First-principles data

At the linear response in PBEsol level, PtTl$_2$ in I4/mcm shows an electron-phonon coupling constant λ of 0.61.
According to linear response in PBEsol, L12 YPt3 in Pm-3m has an electron-phonon coupling constant λ of 0.28.
According to linear response in PBEsol, La$_6$YTh in P3m1 has an electron-phonon coupling constant λ of 1.42.
At the linear response in PBEsol level, Nb3ReRu2 in P-3m1 shows an electron-phonon coupling constant λ of 3.17.
At the linear response in PBEsol level, Ni$_5$PdGaTe$_2$ in I4mm shows an electron-phonon coupling constant λ of 0.25.
According to linear response in PBEsol, RaSr$_3$ in Pm$\bar{3}$m has an electron-phonon coupling constant λ of 0.15.
According to linear response in r2SCAN, Be$_2$AlB$_4$ in Immm has an electron-phonon coupling constant λ of 0.55.
According to linear response in PBEsol, LiPtGa$_2$ in Fm$\bar{3}$m has an electron-phonon coupling constant λ of 0.44.
According to linear response in PBEsol, Y$_4$GeS$_3$ in R$\bar{3}$m has an electron-phonon coupling constant λ of 0.33.
According to linear response in PBEsol, RuPtIn$_2$Sn$_2$ in R$\bar{3}$m has an electron-phonon coupling constant λ of 0.64.
According to linear response in PBEsol, TlPbSnTe3 in P3m1 has an electron-phonon coupling constant λ of 0.94.
At the linear response in r2SCAN level, Nb3Te in Pm-3n shows an electron-phonon coupling constant λ of 0.62.
According to linear response in PBEsol, Y$_5$GaAl$_2$Si$_7$ in P$\bar{6}$m2 has an electron-phonon coupling constant λ of 0.63.
According to linear response in PBEsol, LuAgPb in P63mc has an electron-phonon coupling constant λ of 0.13.
At the linear response in PBEsol level, calcium diantimonide (CaSb$_2$) in P2$_1$/m shows an electron-phonon coupling constant λ of 0.51. When it is measured, the electron–phonon coupling constant is 0.458 (monoclinic, single crystal, by McMillan's formula, specific heat and Tc).
At the linear response in PBEsol level, TiBe in Pm-3m shows an electron-phonon coupling constant λ of 0.10.
According to linear response in PBEsol, Nb$_2$CdC in R$\bar{3}$m has an electron-phonon coupling constant λ of 0.38.
According to linear response in PBEsol, LaRhSi3 in I4mm has an electron-phonon coupling constant λ of 0.45. In the lab, it shows an electron–phonon coupling constant of 0.5 (BaNiSn3 type, by McMillan's formula).
At the linear response in PBEsol level, WRe$_2$B in Cmcm shows an electron-phonon coupling constant λ of 0.46.
At the linear response in PBEsol level, ditungsten boride (W$_2$B) in I4/m shows an electron-phonon coupling constant λ of 0.69.
At the linear response in PBEsol level, CaCuH in Cmcm shows an electron-phonon coupling constant λ of 0.38.
According to linear response in PBEsol, Y$_2$Pt$_2$Tl in P4/mbm has an electron-phonon coupling constant λ of 0.56.
According to linear response in PBEsol, ScBeZn in Imma has an electron-phonon coupling constant λ of 0.51.
At the linear response in r2SCAN level, La$_4$PtZn in Pmn2$_1$ shows an electron-phonon coupling constant λ of 1.08.
At the linear response in PBEsol level, LiTiRuGe in F$\bar{4}$3m shows an electron-phonon coupling constant λ of 0.95.
At the linear response in PBEsol level, Y$_2$PI$_2$ in R$\bar{3}$m shows an electron-phonon coupling constant λ of 0.20.
At the linear response in PBEsol level, LaReSi$_2$ in Cmcm shows an electron-phonon coupling constant λ of 0.45.
At the linear response in r2SCAN level, ThRh$_2$Ge$_2$ in I4/mmm shows an electron-phonon coupling constant λ of 0.49.
At the linear response in r2SCAN level, CaC$_6$ in R$\bar{3}$m shows an electron-phonon coupling constant λ of 0.85. Experimentally, it has an electron–phonon coupling constant of 0.71 (by McMillan's formula, McMillan formula).
At the linear response in PBEsol level, Ra3Sr in Pm-3m shows an electron-phonon coupling constant λ of 0.35.
At the linear response in PBEsol level, fluorite-type rhodium dihydride shows an electron-phonon coupling constant λ of 0.32.
At the linear response in PBEsol level, Li$_2$HgPb in P4/mmm shows an electron-phonon coupling constant λ of 0.69.